Calculated properties

SiGe (Pmma); GGA-PBE (remark: without LO-TO splitting); highest zone-center phonon frequency: 467 cm-1; vs lab value: Si0.5Ge0.5 (diamond-type random alloy, Fd-3m): highest zone-centre phonon 490 cm⁻¹ (film, 300 K, Raman scattering)
B1 InN; GGA-PBE (remark: without LO-TO splitting); highest zone-center phonon frequency: 251 cm-1; vs lab value: InN (F-43m): highest zone-centre phonon 457 cm⁻¹ (film, Raman scattering)
vacancy-ordered double perovskite Cs2TeCl6 (Fm-3m), at 3 GPa; GGA-PBEsol (remark: without LO-TO splitting); highest zone-center phonon frequency: 299 cm-1; vs lab value: Cs2TeCl6 (Fm-3m) at ambient pressure: highest zone-centre phonon 286 cm⁻¹ (powder, Raman)
CrCuInAl (P4mm); PET-OMat-S (machine-learned potential) (remark: not the ground state; without LO-TO splitting); highest zone-center phonon frequency: 288 cm-1
MoC2 (P6222); GGA-PBEsol (remark: without LO-TO splitting); highest zone-center phonon frequency: 703 cm-1
WMoO6 (P4mm), at 6 GPa; GGA-PBE (remark: without LO-TO splitting); highest zone-center phonon frequency: 1025 cm-1
GaVC2 (P3m1); PET-OMat-S (machine-learned potential) (remark: without LO-TO splitting); highest zone-center phonon frequency: 823 cm-1
CdI2-type ZrSe2, in the SnSe2 lattice; PBE+D3(BJ) (remark: without LO-TO splitting); highest zone-center phonon frequency: 232 cm-1
YGaN2 (I41/amd), on the lattice of YInN2; MACE-MPA-0+D3(BJ) (machine-learned potential) (remark: without LO-TO splitting); highest zone-center phonon frequency: 414 cm-1
MgCd4O5 (R3m); SevenNet-l3i5+D3(BJ) (machine-learned potential) (remark: without LO-TO splitting); highest zone-center phonon frequency: 559 cm-1
TiNiSi2 (P4/mmm); LDA (remark: without LO-TO splitting); highest zone-center phonon frequency: 426 cm-1
GaInAsSb (R3m); GGA-PBEsol (remark: without LO-TO splitting); highest zone-center phonon frequency: 240 cm-1
BaCa2PbO (P4/mmm), (100) in-plane biaxial strain of +1%, no out-of-plane cell relaxation; SevenNet-0 (machine-learned potential) (remark: without LO-TO splitting); highest zone-center phonon frequency: 250 cm-1
ZrSiS (P4/nmm); GGA-PBEsol (remark: without LO-TO splitting); highest zone-center phonon frequency: 367 cm-1; vs lab value: highest zone-centre phonon 347 cm⁻¹ (tetragonal PbFCl-type, single crystal, 300 K, Raman spectroscopy)
Li6SiMoO8 (Pm); PET-OMAD-S (machine-learned potential) (remark: without LO-TO splitting); highest zone-center phonon frequency: 879 cm-1
HfNiSi (F-43m), +2.25% uniaxial strain along [001]; optB86b-vdW (remark: without LO-TO splitting); highest zone-center phonon frequency: 308 cm-1
Al2NP (P-4m2); GGA-PBEsol (remark: without LO-TO splitting); highest zone-center phonon frequency: 529 cm-1
InGaAl2Sb4 (P3m1), under biaxial strain of -2% in the (0001) plane; GGA-PBEsol (remark: without LO-TO splitting); highest zone-center phonon frequency: 323 cm-1
KF (Fm-3m); GGA-PBE (remark: without LO-TO splitting); highest zone-center phonon frequency: 165 cm-1; vs lab value: highest zone-centre phonon 185.8 cm⁻¹
GeSi7 (Amm2); GGA-PBEsol (remark: without LO-TO splitting); highest zone-center phonon frequency: 501 cm-1
cubic perovskite PbHfO3, initial space group: Pm-3m; GGA-PBEsol (remark: without LO-TO splitting); highest zone-center phonon frequency: 580 cm-1
YLu2F9 (P-3m1); SevenNet-l3i5 (machine-learned potential) (remark: without LO-TO splitting); highest zone-center phonon frequency: 598 cm-1
alpha-Ti; r²SCAN (remark: without LO-TO splitting); highest zone-center phonon frequency: 173 cm-1
Na3OCl (Pm-3m), under biaxial strain of +1% in the (001) plane; r²SCAN (remark: without LO-TO splitting); highest zone-center phonon frequency: 431 cm-1
fluorite-type CoSi2 (Fm-3m), uniaxial strain ε = +3% along [110]; LDA (remark: without LO-TO splitting); highest zone-center phonon frequency: 362 cm-1
MoSe2, nanosheet, biaxially strained in plane by -1.5%; Stillinger-Weber (force field) (remark: without LO-TO splitting); highest zone-center phonon frequency: 402 cm-1
WSe2, nanosheet; GGA-PBE (remark: without LO-TO splitting); highest zone-center phonon frequency: 300 cm-1
cristobalite-type BPO4, in the BAsO4 lattice; GGA-PBEsol (remark: without LO-TO splitting); highest zone-center phonon frequency: 1108 cm-1
Al5P3As2 (R3m); MACE-MPA-0 (machine-learned potential) (remark: without LO-TO splitting); highest zone-center phonon frequency: 434 cm-1
Cd4SeTe3 (P3m1); MACE-MPA-0 (machine-learned potential) (remark: without LO-TO splitting); highest zone-center phonon frequency: 170 cm-1
CuGaOTe (P3m1); MACE-MPA-0 (machine-learned potential) (remark: without LO-TO splitting); highest zone-center phonon frequency: 340 cm-1
GaAlP2 (P-4m2), under biaxial strain of -1.6% in the (100) plane; GGA-PBEsol (remark: without LO-TO splitting); highest zone-center phonon frequency: 450 cm-1